Calculated properties

InZr3N4 (Pm-3m) | PET-MAD-S 1.6 (machine-learned potential) | bulk modulus B 210 GPa
CuFeI4 (P2/m), sheet, 1 layer | rev-vdW-DF2 | enthalpy of formation -0.3 eV/atom
WSSe (Cm), sheet, 2 layers | r2SCAN+rVV10 (remark: doubtful) | electron affinity χ 4.0 eV
GeSi3O8 (C2), neutral Si vacancy (site 2 of 2), 24-atom cell | LAK | net spin magnetization integrated over the cell 4 μ_B | maximum local spin moment 0.872 μ_B
(0 1 0)-oriented ReThB4 surface (Cmmm), 9.5 Å slab | r2SCAN+SOC | electronic density of states near the Fermi level (within about 0.2 eV) 0.319 states/eV per atom
WMo3Te6S2 (Pm) | rev-vdW-DF2 | cell volume per atom 24 Å^3/atom
W4S3Se2Te3 (Pm), Sb_W (next to 4 S, 2 Te and 2 W), doped with 25% antimony | rev-vdW-DF2 | theoretical E_LUMO − E_HOMO 0.000 eV
Ca4TeSe3 (Pm-3m) | DFT-PBEsol | density ρ 4.044 g/cm³ | average nearest-neighbour interatomic distance 2.998 angstrom | unit-cell parameter a 5.995 angstrom | average distance from Se to its 6 nearest neighbors 2.998 angstrom | average distance from Te to its 6 nearest neighbors 2.998 angstrom
GeSiCSn (P3m1) | r2SCAN+rVV10 | electronic density of states near the Fermi level (within about 0.4 eV) 0.063 states/eV per atom
Ti3HfN4 (R-3m) | DFT-PBE | electronic density of states near the Fermi level (within about 0.4 eV) 0.404 states/eV per atom
1T-Nb2CS2, atomically thin sheet, 2 monolayers | DFT (LDA) | workfunction 5.8 eV
MgCa2P2O8 (R-3m) | DFT-PBEsol (remark: doubtful: the cell and its end members may not have kept one structure) | energy relative to the composition-weighted average of Ca3P2O8 and Mg3P2O8 in their R-3m forms 28.53 meV atom⁻¹
(10-10)-oriented β-Sn3N4 surface, 7.6 Å slab | DFT-r2SCAN | ionization potential (IP) 6.0 eV [observed: Sn3N4 (Fd-3m): ionisation energy = 5.9 eV (film)]
SnZrS4 (P2/m), atomically thin sheet, 2 monolayers | rev-vdW-DF2 | electron affinity χ 6.5 eV
NbYO4 (P21) | SevenNet-l3i5 (machine-learned potential) | shear modulus (VRH average) 65.49 GPa | Young's modulus E in the Hill approximation 169.7 GPa
GaInSeTe, atomically thin sheet | DFT-PBEsol (remark: doubtful) | electron affinity χ 4.5 eV
InAlN2 (P-4m2) | PET-OMat-S (machine-learned potential) | shear modulus (VRH average) 80.49 GPa | Young's modulus E in the Hill approximation 205.3 GPa | energy relative to the composition-weighted average of InN and AlN in their F-43m forms 62.09 meV atom⁻¹ | Hill-averaged Poisson ratio 0.275 | longitudinal sound speed in the polycrystalline material 6.948 km/s | S-wave velocity of the polycrystalline material 3.870 km/s
(0001)-oriented hcp Co surface (P63/mmc), 18.1 Å slab | DFT-PBEsol | magnetic moment per atom 1.7 μB per atom
(1 0 0)-oriented GaIn4P5 surface (Imm2), 4.1 Å slab | HSE06@PBE | theoretical band gap Eg 2.4 eV [observed: bulk Ga0.2In0.8P (alloy, F-43m): band gap = 1.54 eV (single crystal, 300 K, direct, absorption)]
(0 1 0)-oriented Pt2GeSi surface (Pmc21), 6.0 Å slab | DFT-PBE | workfunction 4.7 eV
(0 1 0)-oriented ZrHfN surface (Cmmm), 7.7 Å slab | DFT-PBE | theoretical band gap Eg 0.0 eV
ScP (P63/mmc), (11-20) surface, 3.7 Å film | DFT-r2SCAN | electron affinity χ 4.3 eV
(10-10)-oriented hcp Pd surface, 7.1 Å slab | DFT-r2SCAN | surface energy per unit area 1.5 J/m2 [observed: Pd (fcc, Fm-3m): mean surface energy = 2.1 J/m²]
TiLi5P3 (P-1), Li_i^{0}, 36-atom host supercell | DFT-HSE06 | theoretical max. energy gap near EF 1.164 eV | theoretical E_LUMO − E_HOMO 0.000 eV
Cd4CaSrSb4 (C2/m) | PET-MAD-S 1.6 (machine-learned potential) | enthalpy of formation -0.6 eV/atom
tetragonal Pt2Si, Au_Pt, substituted fraction x = 1/16 | DFT-PBEsol | unit-cell parameter a 3.910 angstrom | cell length c 6.040 angstrom | average distance from the impurity site to the 10 nearest atoms 2.720 angstrom | change in cell volume per atom 0.948 %
NiPtHf2Ge2 (P-4m2), Ag_Ni, substituted fraction x = 1/4 | DFT-r2SCAN (remark: doubtful: it includes the strain energy of another functional's geometry) | substitution energy E_sub 2.6 eV
Bi2Sb2Se3S3 (Cm) | PBE+D3 | theoretical band gap Eg 0.4 eV
Cd2MgZnSn4O12 (R3) | MACE-MPA-0 (machine-learned potential) (remark: doubtful: the cell and its end members may not have kept one structure) | energy relative to the composition-weighted average of CdZnSn2O6 and CdMgSn2O6 in their R3 forms 0.712 meV atom⁻¹
GaIn3Se2S2 (P3m1), Cd_In (site 1 of 3), (0001)-oriented, in-plane biaxial strain of -3%, 1 of 12 sites doped | PBE+D3(BJ) | unit-cell parameter a 3.768 angstrom | cell length c 16.33 angstrom | average distance from the impurity site to the 4 nearest atoms 2.578 angstrom | change in cell volume per atom -2.004 %
Zr2CN (C2/m) | DFT (LDA) | unit-cell parameter a 12.20 angstrom | lattice constant b 3.207 angstrom | cell length c 7.767 angstrom | density ρ 7.161 g/cm³ | average nearest-neighbour interatomic distance 2.269 angstrom | β (conventional cell) 107.4 degrees
CdMnTe2 (P3m1), (11-20) surface, 6.8 Å film | DFT-PBEsol (remark: not the ground state) | surface energy per unit area 0.3 J/m2